1. thortveitite-type In<sub>2</sub>Ge<sub>2</sub>O<sub>7</sub> [C2/m], -0.5% uniaxial strain along [001]: PBEsol calculated minimum direct energy gap 2.001 eV; vs experiment: unstrained In2Ge2O7 (C2/m): band gap 4.43 eV
2. colquiriite-type LiCaCrF<sub>6</sub>, spins alternating (0001) planes: PBE calculated minimum direct energy gap 2.662 eV
3. orthorhombic Nb1 S5 Ta1 [Pmm2]: PBE0@PBE calculated minimum direct energy gap 2.596 eV
4. monoclinic Al1 Ga3 N4 [Cm]: HSE06@PBE calculated minimum direct energy gap 3.480 eV; vs experiment: Al1 Ga3 N4 (alloy, P63mc): band gap 3.95 eV (film, 106 nm, 300 K, spectroscopic ellipsometry)